Simulation summary

formula  symmetry  case  theory  computed smallest direct gap [eV]  measured
Ga₂InB₃N₆  P3m1  -  HSE06@PBE  1.484  -
Al₅PAs₄  R3m  +1% (0001) biaxial strain  HSE06  2.670  -
LiGe₂N₃  Cmc2₁  -  LDA  2.991  band gap 4.16 eV
Sr3ReH7  P63/mmc  +1.5% uniaxial strain along [0001]  AM05  1.183  -
K₂TaVO₆  Fm3̄m  lattice fixed to that of K₂TaNbO₆  PBEsol  0.552  -
Al₃InP₄  P4̄3m  -  B3LYP  3.045  -
Ti₂PtNiSn₂  R3m  lattice fixed to that of Zr₂PtNiSn₂  PBE  0.934  -
beta-cristobalite silicon dioxide  Fd3̄m  1.5 GPa  HSE06  7.150  SiO2 (P42/mnm) at ambient pressure: optical gap 8.75 eV (single crystal, 290 K, optical absorption threshold)
scandium(III) selenide (Sc₂Se₃)  Pnma  -2% (100) biaxial strain  PBE0  1.655  unstrained Sc2Se3 (Fddd): band gap 2.13 eV
Ca₄PBiO  I4mm  +1% (100) biaxial strain  HSE06@PBE  1.996  -
PbZnS₂  P3m1  -  B3LYP  2.793  -
2H-silicon carbide  -  -  HSE06@PBE  5.044  SiC (3C, F-43m): smallest direct gap 6.0 eV (298 K)
lead metasilicate (PbSiO₃)  Pm3̄m  shear strain of +2.25% between the [001] and [110] directions  HSE06  4.284  -
RbLaO₂  R3̄m  -  PBE+D3  3.487  -
Mg₃Se₂Te  P3m1  -1.5% (0001) biaxial strain  HSE06  2.475  -
In₂GaAlO₆  P6̄m2  +2.25% [0001] uniaxial strain  rSCAN  2.656  -
Cs3KAg2Sb2  Pm  -  PBE  1.077  -
B-niobium(V) oxide  -  -  PBE  2.703  Nb2O5 (orthorhombic, Pbam): band gap 3.5 eV
SrPbHf2O6  P4/mmm  -  HSE06@PBE  4.634  -
In₃BP₄  P4̄3m  1 GPa  HSE06@PBE  1.736  -
Al₄B₃P₇  Cm  (001) plane strained biaxially by +1%, remaining dimensions unchanged  HSE06@PBE  1.758  -
Janus SnSSe  P3m1  -  GW (G0W0@LDA)  1.688  -
Mg₂Cd₃Zn₃O₈  P3m1  -  LDA  0.224  -
Na₆CdBr₈  Fm3̄m  -  revPBE  3.610  -